Calculated properties

compound	space group	theory	remark	calculated E_gap [eV]	experiment
Al3Hf4	P6/mmm, No. 191	r²SCAN	-	0.00	-
Sb4S3	Pnma, No. 62	HSE06+D3	-	1.87	-
InSe2	P2_1/c, No. 14	HSE	-	1.10	-
X2-Lu2SiO5	C2/c, No. 15	r²SCAN	-	5.02	optical gap = 6.6 eV (8 K)
Pd2BiNaF8	I422, No. 97	HSE	-	3.18	-
Mg3SeS2	P-3m1, No. 164	HSE	-	2.93	-
In2CuPSe2	I-4m2, No. 119	r²SCAN	-	0.10	-
ordered Ga0.2Al0.8Sb	I-4, No. 82	HSE	-	1.69	Ga0.2Al0.8Sb (alloy, F-43m): band gap = 1.49 eV (300 K, cast ingot, p-type 8.6e17 to 2.8e18 cm-3, optical)
alpha-ZrS2O8	-	r2SCAN+rVV10	-	4.30	-
K2ZnTe2	Ibam	HSE	-	2.92	band gap = 3.0 eV (powder, optical)
Au2SrGeSe4	I222, No. 23	QSGW	-	2.31	-
NpCdO4	C2/m, No. 12	r²SCAN	-	0.65	-
Pr2PbS4	I-42d, No. 122	HSE	4f levels left out	2.69	-
Ga5La3SiO14	P3, No. 143	HSE	-	5.55	-
enargite-type Cu3PS4	-	r²SCAN	-	1.39	-
VRb2F5	P4/mmm, No. 123	r²SCAN	-	1.23	-